Calculated properties

[r²SCAN] columbite-type V2MgO6 (Pbcn): maximum phonon frequency = 959 cm-1, DOS-weighted average phonon frequency ωav = 420 cm-1, TD derived from the average phonon frequency = 806 K, maximum phonon gap = 0 cm-1, zero-point energy (ZPE) = 78.1 meV/atom, isochoric specific heat capacity (298 K) = 0.719 J/g·K
[r²SCAN] Sm2OS2 (P21/c): maximum phonon frequency = 506 cm-1, DOS-weighted average phonon frequency ωav = 220 cm-1, TD derived from the average phonon frequency = 422 K, maximum phonon gap = 64 cm-1, zero-point energy (ZPE) = 41.0 meV/atom, isochoric specific heat capacity (298 K) = 0.293 J/g·K
[r2SCAN+rVV10] cristobalite-like GeSe2 (I-42d): maximum phonon frequency = 318 cm-1, maximum ωLO(Γ) = 305 cm-1, DOS-weighted average phonon frequency ωav = 160 cm-1, TD derived from the average phonon frequency = 307 K, maximum phonon gap = 37 cm-1, zero-point energy (ZPE) = 29.8 meV/atom
[r²SCAN] ZnNaHSe (R-3m): maximum phonon frequency = 1676 cm-1, DOS-weighted average phonon frequency ωav = 343 cm-1, TD derived from the average phonon frequency = 659 K, maximum phonon gap = 872 cm-1, zero-point energy (ZPE) = 63.9 meV/atom, isochoric specific heat capacity (298 K) = 0.475 J/g·K
[r2SCAN+U] WYBa2O6 (C2/m): maximum phonon frequency = 818 cm-1, DOS-weighted average phonon frequency ωav = 278 cm-1, TD derived from the average phonon frequency = 534 K, maximum phonon gap = 93 cm-1, zero-point energy (ZPE) = 51.7 meV/atom, isochoric specific heat capacity (298 K) = 0.324 J/g·K
[r²SCAN] hexagonal C40 TiSi2: maximum phonon frequency = 427 cm-1, DOS-weighted average phonon frequency ωav = 275 cm-1, TD derived from the average phonon frequency = 527 K, maximum phonon gap = 0 cm-1, zero-point energy (ZPE) = 51.1 meV/atom, isochoric specific heat capacity (298 K) = 0.619 J/g·K; vs experiment: TiSi2 (Fddd): Debye temperature = 662 K (single crystal, calorimetric, T^3 term of the specific heat)
[r2SCAN+U] Co2P3O10 (C2/c) (remark: has imaginary modes; may be too low, without LO-TO splitting): maximum phonon frequency = 1173 cm-1
[r2SCAN+rVV10] AuF3 (P6122) (remark: has imaginary modes): maximum phonon frequency = 644 cm-1, maximum ωLO(Γ) = 644 cm-1
[r²SCAN] MnCaSe2 (R-3m): maximum phonon frequency = 269 cm-1, DOS-weighted average phonon frequency ωav = 137 cm-1, TD derived from the average phonon frequency = 263 K, maximum phonon gap = 0 cm-1, zero-point energy (ZPE) = 25.5 meV/atom, isochoric specific heat capacity (298 K) = 0.379 J/g·K
[r²SCAN] RbZn2HP2O8 (P-1): maximum phonon frequency = 3094 cm-1, maximum ωLO(Γ) = 3094 cm-1, DOS-weighted average phonon frequency ωav = 526 cm-1, TD derived from the average phonon frequency = 1009 K, maximum phonon gap = 1696 cm-1, zero-point energy (ZPE) = 97.8 meV/atom
[r2SCAN+rVV10] Al2InSb3 (Cc): maximum phonon frequency = 327 cm-1, maximum ωLO(Γ) = 325 cm-1, DOS-weighted average phonon frequency ωav = 172 cm-1, TD derived from the average phonon frequency = 330 K, maximum phonon gap = 106 cm-1, zero-point energy (ZPE) = 32.0 meV/atom
[r2SCAN+rVV10] defect chalcopyrite Al2ZnTe4: maximum phonon frequency = 344 cm-1, maximum ωLO(Γ) = 338 cm-1, DOS-weighted average phonon frequency ωav = 160 cm-1, TD derived from the average phonon frequency = 307 K, maximum phonon gap = 87 cm-1, zero-point energy (ZPE) = 29.8 meV/atom